formula & symmetry & system & observed & method & remark & result \\
\hline
WTiO5 & I4mm & lattice fixed to that of HfWO5 & - & r²SCAN+rVV10 & doubtful & directional harmonic mean hole mass ⟨1/mh*⟩⁻¹ 1.522 m_e \\
Sr2ScNbO6 & Pmm2 & - & - & DFT (PBEsol) & without LO-TO splitting & ω_max(Γ) 782 cm-1 \\
HgCdSTe & R3m & - & - & DFT (PBE) & doubtful & polycrystalline shear modulus in the Voigt-Reuss-Hill approximation 12.30 GPa; E_VRH 33.46 GPa; C11 57.80 GPa; C12 31.17 GPa; C13 27.23 GPa; C33 71.28 GPa \\
Al2Ga2InP5 & R3m & (11-20) plane strained biaxially by +3% & - & GFN1-xTB (tight binding) & - & total energy per atom referenced to zero strain 17.12 meV atom⁻¹; average in-plane stress (tensile positive) 3.905 GPa \\
Cd2SnO4 & Fd-3m & - & - & PBE+D3(BJ) & doubtful: it includes the strain energy of another functional's geometry & formation energy per atom -1.16 eV/atom \\
Ga3AlO6 & R3 & +1.5% uniaxial strain along [0001], other dimensions held & Al0.5Ga1.5O3 (alloy, monoclinic beta, C2/m): band gap = 5.15 eV (film, XPS energy loss onset) & HSE06@PBE & - & calculated band gap 4.91 eV \\
ZrMoC2 & R-3m & at 9 GPa & - & PBEsol+SOC & - & electronic DOS in a window of about ±0.2 eV centered on the Fermi energy 0.320 states/eV per atom; Fermi velocity averaged over the Fermi surface 5.010 10⁵ m/s \\
Li2GeO3 & Cmc21 & (010) plane strained biaxially by -0.5% & - & DFT (PBE) & doubtful & directional harmonic mean hole mass ⟨1/mh*⟩⁻¹ 2.912 m_e \\
WV2TaCN3 & P3m1 & - & - & PET-OMAD-S (machine-learned potential) & - & mean atomic volume 9.5 Å^3/atom \\
PtRh3 & Imm2 & - & - & DFT (PBEsol) & - & calculated band gap 0.00 eV \\
ZnNa2GeO4 & Pmm2 & - & - & MACE-MPA-0 (machine-learned potential) & - & lowest zone-center optical phonon frequency (negative if imaginary) -316.6 cm-1 \\
HfSe2 & P63/mmc & - & - & optB88-vdW & - & mean atomic volume 25.8 Å^3/atom \\
HfSSe & - & two-dimensional crystal & - & SevenNet-0 (machine-learned potential) & - & lowest zone-center optical phonon frequency (negative if imaginary) 51.76 cm-1 \\
wurtzite InAs & P63mc & - & InAs (cubic, F-43m): density = 5.67 g/cm³ (298 K) & DFT (PBEsol) & doubtful & crystallographic density Dx 5.613 g/cc \\
Zn2HgSeTe2 & P3m1 & (0001) plane strained biaxially by -1.2% & - & PBEsol0 & - & calculated band gap 0.50 eV \\
Lu2Y2La2O9 & P3m1 & +2.4% uniaxial strain parallel to [0001] & - & MACE-MPA-0 (machine-learned potential) & - & mean atomic volume 14.5 Å^3/atom \\